With r²SCAN+U shifted to the HSE06 gap, we obtain for BaSrCrAmO6 in C2/c a refractive index along the b axis at 589 nm of 2.43, a refractive index at 589 nm for light polarized nearly perpendicular to the ab plane of 3.82 and an index of refraction at 9° to the a-axis for a wavelength of 589 nm of 3.92. With DFT-r2SCAN, we obtain for Nb4AuC2Sb in P-6m2 an avg. Bader charge (Nb) of 1.43 e, an avg. Bader charge (Au) of -1.12 e, an avg. Bader charge (C) of -1.90 e and an avg. Bader charge (Sb) of -0.79 e. With DFT-r2SCAN, we obtain for IrPtB in P21/m a resistivity × MFP, worst axis of 11.1 ×10⁻¹⁶ Ω m². With r²SCAN+rVV10, we obtain for Zn2SnSe4 in I-4 an electron band mass of 0.17 m₀. With r²SCAN+U+rVV10, we obtain for Rb2CrSnCl6 in C2/m a V/N of 28 Å^3/atom. Calculations on BiAlIrO6 in P-31c with DFT-r2SCAN yield a Bi 6s orbital occupancy per atom of 1.8, a Bi 6s-band center vs. VBM (occupied states) of -8.72 eV, a Bi 6p orbital occupancy per atom of 1.2, a Bi 6p-band center vs. VBM (occupied states) of -4.74 eV, an Al 3p orbital occupancy per atom of 0.6 and an Al 3p-band center vs. VBM (occupied states) of -4.91 eV. Calculations on LiSr2TcN4 in P21/m with DFT-r2SCAN yield a mean Li Bader volume of 3.3 Å^3, a mean Sr Bader volume of 17.0 Å^3, a mean Tc Bader volume of 11.6 Å^3 and a mean N Bader volume of 17.2 Å^3. With r²SCAN+rVV10, we obtain for C3H4N4 in P-1 a V/N of 9 Å^3/atom. Experiment gives it a volume of 9.85 Å³/atom (295 K, diffraction). Calculations on Cr5Rh6Ga in Immm with DFT-r2SCAN yield an unscreened plasma frequency of 2.97 eV, a v_F,rms of 2.48 ×10⁵ m/s, a ρ_0 × λ of 15.0 ×10⁻¹⁶ Ω m², a min. plasma freq. of 2.72 eV, a plasma frequency along the direction where it is highest of 3.18 eV and a figure of merit ρλ along the optimal transport axis of 12.9 ×10⁻¹⁶ Ω m². Calculations on chalcopyrite Ga0.5Al0.5P with DFT-r2SCAN yield an elastic constant C11 of 140 GPa, an elastic constant C12 of 64.0 GPa, an elastic constant C13 of 64.1 GPa, an elastic constant C33 of 140 GPa, an elastic constant C44 of 69.6 GPa and an elastic constant C66 of 69.3 GPa. Calculations on LaSe2I2 in P-1 with r²SCAN+rVV10 yield a calculated min. direct gap (incl. SOC) of 1.48 eV. With DFT-r2SCAN, we obtain for Pt2PdAl in P4/mbm an avg. Bader charge (Pt) of -0.84 e, an avg. Bader charge (Pd) of -0.46 e and an avg. Bader charge (Al) of 2.14 e. Calculations on RhSF in P21/c with DFT-r2SCAN yield an electron band mass of 1.40 m₀. With r²SCAN shifted to the HSE06 gap, we obtain for Li3ScF6 in P-3c1 an index of refraction at 589 nm for light polarized perpendicular to the c-axis of 1.45 and a refractive index n_c at 589 nm of 1.43. Calculations on LaEuCuO4 in I4mm with r²SCAN+U yield a La 5d orbital occupancy per atom of 1.2, a La 5d-band center vs. VBM (occupied states) of -2.52 eV, a La 4f orbital occupancy per atom of 0.2, a La 4f-band center vs. VBM (occupied states) of -1.50 eV, a Eu 5d orbital occupancy per atom of 1.2 and a Eu 5d-band center vs. VBM (occupied states) of -2.58 eV. With DFT-r2SCAN, we obtain for Mn5Pd6Al in Immm a highest spin moment in any atom-centred sphere of 4.15 μB. Calculations on MnRuAl12 in Amm2 with DFT-r2SCAN yield a density of 3.72 g cm⁻³ and an incompressibility K of 107 GPa. Calculations on Y2ZrIr3 in P63/mmc with DFT-r2SCAN yield a total DOS at the Fermi energy calculated with SOC of 0.49 per eV per atom and a cohesive energy including spin-orbit coupling of 6.40 eV per atom. With DFT-r2SCAN, we obtain for Ca5AgIn4 in P4/mmm an interband contribution to ε_2 at 3 eV of 7.9 and an interband contribution to ε_2 at 5 eV of 4.4. Calculations on Li4B9S9 in P-1 with DFT-r2SCAN yield a B 2p orbital occupancy per atom of 2.3, a S 3p orbital occupancy per atom of 4.5 and a S 3p-band center vs. VBM (occupied states) of -2.60 eV. Calculations on Hf2TiInN in P4/mmm with DFT-r2SCAN yield a V/N of 17 Å^3/atom. With DFT-r2SCAN, we obtain for La2Ag4GaAl3 in P-4m2 a color coordinate L* of 79, a CIELAB a* of -1, a CIELAB b* of 5 and a C* (CIELAB color) of 5. With r²SCAN+rVV10, we obtain for NaCuPuTeSe2 in P21/m a calculated E_g (with SOC) of 0.00 eV. Calculations on Cu2MnSiTe4 in I-42m with r²SCAN+rVV10 yield an effective mass of electrons in the (001) plane of 1.4 m₀ and an electron effective mass along c of 2.3 m₀.